Calculated properties

- CeIr5 (P6/mmm, #191), external pressure of 15 GPa: MACE-MPA-0 (machine-learned potential) cell volume per atom 17 Å3/atom; vs experiment: CeIr5 (P6/mmm) at ambient pressure: volume 17.43 Å³/atom (diffraction)
- Zr2Se3Te, two-dimensional crystal: DFT (PBE) E_vac − E_VBM 5.7 eV
- Nb2Se3Te (P3m1, #156), biaxially strained by -2% in the (0001) plane: PBE+D3(BJ) electronic density of states near the Fermi level (within about 0.2 eV) 0.870 states/eV per atom, strain energy per atom 10.42 meV per atom, avg. in-plane stress (+ = tension) -3.854 GPa
- HfTaC2 (P4/mmm, #123): DFT (PBEsol) elastic-constant Debye temperature TD 584.4 K
- Pt6GeSi2 (P-62m, #189), biaxially strained by +1% in the (0001) plane: AM05 electronic density of states near the Fermi level (within about 0.2 eV) 0.212 states/eV per atom
- molybdenum ditelluride (MoTe2), two-dimensional crystal: HSE06@PBE E_vac − E_CBM 3.3 eV
- GeSi2N4 (Pm, #6): DFT (LDA) calculated energy band gap 3.5 eV
- AlB3N4 (Imm2, #44), external pressure of 1.5 GPa: revPBE+D3(BJ) (remark: doubtful) directionally averaged hole effective mass (harmonic mean) 1.139 m0
- zirconium dioxide (ZrO2) (Pbcn, #60): GLLB-SC average electron effective mass 1.48 m0
- Mo4S4SeTe3 (Pm, #6), biaxially strained by -0.5% in the (001) plane: r²SCAN+D3(BJ) directionally averaged hole effective mass (harmonic mean) 1.280 m0, strain energy per atom 0.751 meV per atom, avg. in-plane stress (+ = tension) -1.030 GPa
- Lu2SiO5 (P21/c), -0.75% biaxial strain in the (001) plane: PET-OMat-S (machine-learned potential) strain energy per atom 1.447 meV per atom, avg. in-plane stress (+ = tension) -2.519 GPa
- Pd3Au3Sn2 (R-3m, #166): DFT (PBE) formation enthalpy -0.2 eV per atom
- Si3GeSn2 (Imm2, #44), uniaxially strained by +1.6% along [001]: SCAN cell volume per atom 25 Å3/atom
- Na4TeO5 (P-1), at 8 GPa: DFT (PBE) calculated energy band gap 2.4 eV
- Ti2Ni2GeSi3 (Pm, #6), uniaxial [100] strain of +2%, laterally clamped: DFT (PBE) electronic density of states near the Fermi level (within about 0.2 eV) 0.634 states/eV per atom, strain energy per atom 4.004 meV per atom, σ_uniaxial (tensile > 0) 4.643 GPa
- ZnIn2Se4 (C2): DFT (PBEsol) calculated energy band gap 0.9 eV; vs experiment: ZnIn2Se4 (thiogallate, I-4): band gap 1.74 eV (300 K, indirect, optical)
- Zn2ScAl3O8 (R-3m, #166): rigid-ion Morse (force field) cell volume per atom 10 Å3/atom
- BiRuO3 (R3c, #161): DFT (PBE) electronic density of states near the Fermi level (within about 0.2 eV) 0.696 states/eV per atom
- CoNiSi4 (Fd-3m): DFT (r2SCAN) electronic density of states near the Fermi level (within about 0.4 eV) 0.166 states/eV per atom, total energy with respect to the R-3m-ordered phase 0.014 meV per atom
- LiMn2F7 (C2/c): PBE+U formation enthalpy -2.9 eV per atom
- BaSrTi2O6 (Fm-3m): DFT (LDA) calculated minimum direct band gap 1.846 eV; vs experiment: BaSrTi2O6 (alloy, Pm-3m): smallest direct gap 3.96 eV (film, optical transmittance)
- TaNb4N5 (P-6m2, #187): PET-OMat-S (machine-learned potential) cell volume per atom 11 Å3/atom
- WMoSeTe3 (P3m1, #156), biaxially strained by -1.6% in the (0001) plane: DFT (PBE) calculated minimum direct band gap 0.844 eV
- strontium subnitride (Sr2N) (R-3m, #166), uniaxially strained by +1% along [0001]: DFT (PBEsol) electronic density of states near the Fermi level (within about 0.2 eV) 0.321 states/eV per atom, average Fermi velocity 4.659 10⁵ m/s, strain energy per atom 0.344 meV per atom, σ_uniaxial (tensile > 0) 0.431 GPa
- Ga5P4As (I-4m2): WC (remark: doubtful) average electron effective mass 0.15 m0
- Al2PAs (R3m), +1.5% biaxial strain in the (0001) plane: RPBE strain energy per atom 4.956 meV per atom, avg. in-plane stress (+ = tension) 2.303 GPa
- GaBP2 (P-4m2, #115): PBEsol+D3(BJ) wavenumber of the lowest-lying optical phonon at the Brillouin zone centre (negative if imaginary) 159.8 1/cm
- K2Mn2Sb2O7 (P-3m1): PBE+U largest atomic spin magnetic moment 4.000 Bohr magnetons
- TiCo2NiSi2 (Pmc21, #26): PET-OMat-S (machine-learned potential) wavenumber of the lowest-lying optical phonon at the Brillouin zone centre (negative if imaginary) 91.97 1/cm
- Ta3NbAs3P (C2, #5), biaxially strained by +2.4% in the (001) plane: PET-MAD-S 1.6+D3(BJ) (machine-learned potential) cell volume per atom 17 Å3/atom
- Ti3ZrO8 (P-4m2): DFT (PBEsol) (remark: doubtful) directionally averaged hole effective mass (harmonic mean) 1.107 m0
- In2ScAlN4 (Cm, #8), uniaxially strained by +2% along [100]: PBEsol0 calculated minimum direct band gap 3.044 eV